Calculated properties

(101) tetragonal germanium oxide surface, 9.7 Å film | HSE06@PBE | ionization energy 8.82 eV
arsenic nitride (space group Cmc21), 2D form, 3 layers | rev-vdW-DF2 | ionization energy 5.11 eV
(11-20) rhombohedral germanium monoselenide surface (space group R3m), 3.9 Å film | PBEsol | ionization energy 4.88 eV; vs expt.: GeSe (orthorhombic (GeS-type, Pnma)): ionisation energy = 5.47 eV (photoemission)
(11-20) SnGeSeTe surface (space group R3m), 6.3 Å film | HSE06@PBE | ionization energy 4.72 eV
zinc-blende CdS (space group F-43m), (110) surface, 14.4 Å film | PBE | ionization energy 5.96 eV; vs expt.: CdS (phase not stated): ionisation energy = 6.7 eV (single crystal, (110) face, 1x1 surface)
(110) zinc-blende cadmium telluride surface (space group F-43m), 11.7 Å film | PBE0@PBE | ionization energy 6.11 eV; vs expt.: ionisation energy = 5.8 eV ((110) face)
MoSeTe (space group P-3m1), 2D form, 1 layer | vdW-DF-cx (remark: doubtful) | ionization energy 5.59 eV
(010) GaAl2AsSb2 surface (space group Imm2), 12.7 Å film | PBEsol | ionization energy 4.79 eV
(11-20) 2H delafossite copper gallium oxide surface, 4.5 Å film | PBE | ionization energy 4.77 eV
boron antimonide, Ge incorporated on the B sublattice (GeB) in a sheet, 1 in 16 | PW91 (remark: doubtful) | ionization energy 4.52 eV
(11-20) In2GaAs3 surface (space group P3m1), 6.3 Å film | optB88-vdW | ionization energy 5.06 eV
(110) rock-salt sodium bromide surface, 4.2 Å film | HSE06 | ionization energy 7.04 eV
MgCdCl4, 2D form | PBEsol | ionization energy 7.87 eV
(110) fluorite-type strontium chloride surface, 22.0 Å film | PBEsol | ionization energy 6.16 eV
(110) thortveitite-type scandium disilicate surface, 5.1 Å film | PBEsol | ionization energy 6.84 eV
(100) CdBiS2Br surface (space group C2/m), 13.2 Å film | r2SCAN | ionization energy 5.29 eV